DFT results

CNb (space group P6_3/mmc, No. 194) by DFT-r2SCAN => resistivity ρ at 300 K 36.0 uOhm cm; vs observed: CNb (Fm-3m): resistivity 51.02 μΩ cm (298 K)
Heusler Pd2ScSn (space group Fm-3m, No. 225) by DFT (LDA) => V/N 16.6 Å³ per atom; vs observed: volume 17.19 Å³/atom (diffraction)
zinc blende BeSe (space group F-43m, No. 216), biaxially strained by -0.75% in the (001) plane by GFN1-xTB (tight binding) => strain energy E_s 1.013 meV/atom, mean in-plane stress σ_∥ (positive = tensile) -1.294 GPa
AsB2N (space group P-4m2, No. 115), biaxially strained by -1% in the (100) plane by DFT-PBEsol => Voigt–Reuss–Hill shear modulus 179.4 GPa, isotropic Young's modulus in the Voigt–Reuss–Hill (VRH) scheme 422.9 GPa, strain energy E_s 3.140 meV/atom, mean in-plane stress σ_∥ (positive = tensile) -5.263 GPa, Poisson's ratio (Voigt–Reuss–Hill average) 0.179, aggregate compressional wave velocity V_P 9.649 km/s
CMoTi (space group P3m1, No. 156) by PET-OMat-S (machine-learned potential) (remark: doubtful: the cell is unstable against strain in DFT) => elastic constant C44 65.48 GPa, Poisson's ratio (Voigt–Reuss–Hill average) 0.317, aggregate compressional wave velocity V_P 6.934 km/s, polycrystalline shear wave velocity 3.591 km/s, θ_D from elastic constants 513.2 K
wurtzite InN (space group P63mc), at 1.5 GPa by DFT-PBEsol => compression modulus 143 GPa; vs observed: InN (wurtzite, P63mc) at ambient pressure: bulk modulus 125 GPa (X-ray diffraction)
AsNaZn (space group P4/nmm, No. 129), biaxially strained by -1.5% in the (001) plane by PET-MAD-S 1.6+D3(BJ) (machine-learned potential) => mean phonon thermal conductivity κ_ph at a temperature of 300 K 3.513 W/(m·K), κ_lat ⊥ c at 300 K 4.210 W/(m·K), c-axis phonon thermal conductivity κ_ph at T = 300 K 2.120 W/(m·K), isotopically pure lattice thermal conductivity κ_pure at 300 K, averaged over x, y and z 3.542 W/(m·K)
B3 BeS by PBEsol on HSE06 bands+SOC => electron mobility averaged over all directions at 300 K 565.8 cm²/(V s), p-type carrier mobility at 300 K (orientational average) 153.6 cm²/(V s)
rutile SnO2 (space group P42/mnm), -0.8% biaxial strain in the (001) plane by DFT-PBEsol => V/N 12.1 Å³ per atom; vs observed: unstrained SnO2 (P42/mnm): volume 11.97 Å³/atom (diffraction)
Ag2Mo (space group Immm, No. 71) by DFT-PBEsol => ΔH_f 0.60 eV/atom
CuAu-ordered Ga0.5Al0.5N (space group P-4m2, No. 115), biaxially strained by +1% in the (001) plane by DFT-PBEsol (remark: doubtful) => mean in-plane stress σ_∥ (positive = tensile) 2.466 GPa
Zr2HfC3 (space group P-3m1) by rev-vdW-DF2 => ΔH_f -1.05 eV/atom